Calculated properties

Q: What does PET-MAD-S 1.6 (machine-learned potential) give for Au2AgCu (P4/mmm)?
A: The volume is 16 Å³ per atom.

Experimentally, LaScO3 (Pnma) has a volume of 13.31 Å³/atom (diffraction).
Q: What does SevenNet-0 (machine-learned potential) give for LaScO3 (P63/mmc)?
A: The volume is 15 Å³ per atom.

Task: estimate the HSE12 result for η-Ti3N2 (P = 15 GPa).
Answer: volume 10 Å³ per atom

Task: estimate the TPSSh result for cubic TiCoBi (F-43m, No. 216).
Answer: volume 18 Å³ per atom

As measured, unstrained ZnAl2O4 (Fd-3m) has a volume of 9.46 Å³/atom (diffraction).
Task: estimate the PET-MAD-S 1.6 (machine-learned potential) result for zinc aluminate spinel (under biaxial strain of -3% in the (110) plane).
Answer: volume 9 Å³ per atom

Task: estimate the LDA result for tetragonal MgScNO (P4/mmm, No. 123) (P = 7.5 GPa).
Answer: volume 10 Å³ per atom

Task: estimate the MS2 result for HfTi2B6 (P6/mmm).
Answer: volume 9 Å³ per atom

Q: What does HSEsol give for tetragonal Nb4CN2 (I-4m2, No. 119)?
A: The volume is 12 Å³ per atom.